DFT results

Q: What does WC give for NbMoN2 (space group P-3m1) (at 15 GPa)?
A: The atomic volume is 9.9 Å³/atom.

Task: estimate the DFT-PBE result for hexagonal AgNiO₂ (space group P6₃/mmc, hexagonal) (remark: doubtful).
Answer: near-EF spin polarization 76.71 %

Task: estimate the DFT-PBEsol result for PtNi₃Si₄ (space group R3, rhombohedral) (biaxially strained by -4.5% in the (0001) plane).
Answer: N(E) within ~0.2 eV of EF 0.441 states/eV per atom, E(ε) − E(0) 33.25 meV atom⁻¹ and average in-plane stress (tensile positive) -9.761 GPa

Q: What does SevenNet-l3i5 (machine-learned potential) give for AuCu₅Sn₆ (space group C2/m, monoclinic) (remark: without LO-TO splitting)?
A: The ω_max(Γ) is 201 1/cm.

Q: What does DFT (LDA) give for Y2O3 (space group P21/m) (+0.75% biaxial strain in the (010) plane)?
A: The atomic volume is 13.2 Å³/atom.
As measured, unstrained Y2O3 (Ia-3) has a volume of 14.90 Å³/atom (295 K, diffraction).

Q: What does DFT-PBE give for AgSbSe₂ (space group P4/mmm, tetragonal)?
A: The E_form is -0.12 eV per atom.
Experiment gives AgSbSe2 (Fm-3m) a formation enthalpy of -91 kJ/mol (298 K, EMF).

Q: What does SevenNet-l3i5 (machine-learned potential) give for Li4In2PbSn (space group R-3m)?
A: The atomic volume is 20.7 Å³/atom.

Task: estimate the WC result for L12-ordered Au₃Cu (under uniaxial strain of -1% in the [001] direction) (remark: doubtful).
Answer: N(E) within ~0.2 eV of EF 0.328 states/eV per atom

Task: estimate the DFT-PBEsol result for MgSnPbBr₆ (space group P312, trigonal) (at p = 8 GPa).
Answer: atomic volume 26.3 Å³/atom

Q: What does DFT-PBE give for Si2CGe (space group Pmn21) (+1.5% biaxial strain in the (001) plane, other dimensions held)?
A: The N(E) within ~0.2 eV of EF is 0.181 states/eV per atom.

Q: What does r²SCAN+D3(BJ) give for Al₂B₄N₅P (space group P3m1, trigonal) (at p = 1.5 GPa)?
A: The volume change is -4.918 %.

Task: estimate the DFT-r2SCAN result for β-AlCo.
Answer: atomic volume 11.2 Å³/atom